Computed values

At the DFT (PBEsol) level, YAlN2 (P4/mmm) shows an orientationally averaged effective hole mass (harmonic average) of 0.226 m₀, a G_VRH of 139.9 GPa, a VRH-averaged elastic modulus E of 335.6 GPa, a stiffness matrix element C11 of 376.5 GPa and a stiffness matrix element C12 of 76.31 GPa.

At the DFT-LDA level, B20 NiSi (P213) (+2% biaxial strain in the (001) plane) shows a near-Fermi-level density of states (DOS, window half-width ≈ 0.2 eV) of 0.305 states/eV per atom, an energy relative to the unstrained structure of 3.727 meV/atom and a mean in-plane stress (negative in compression) of 2.589 GPa.

At the DFT (PBE) level, Nb2MnFe (P4/mmm) shows a mean atomic volume of 14.4 Å3/atom.

At the DFT-LDA level, W2S3Se (P-3m1) (remark: doubtful: it includes the strain energy of another functional's geometry) shows a ΔE vs. P3m1 order of 1.075 meV/atom.

According to r2SCAN meta-GGA, TiWAl6 (C2/m) (-1.5% uniaxial strain along [010]) has a longest Ti bond length in the first coordination shell of 2.859 Å and an average strain perpendicular to the loading direction of 0.412 %.

At the HSE06 hybrid DFT level, a sheet of SnSe (on the lattice of PbSe) shows a valence band maximum below the vacuum level of 4.81 eV.

At the PBE+D3(BJ) level, a sheet of SnBiSbS4 (remark: doubtful) shows an electron affinity χ of 5.20 eV.

According to PET-OMat-S (machine-learned potential), D019 MoCo3 has a mean atomic volume of 11.4 Å3/atom. Measurements on it find a volume of 11.69 Å³/atom (diffraction).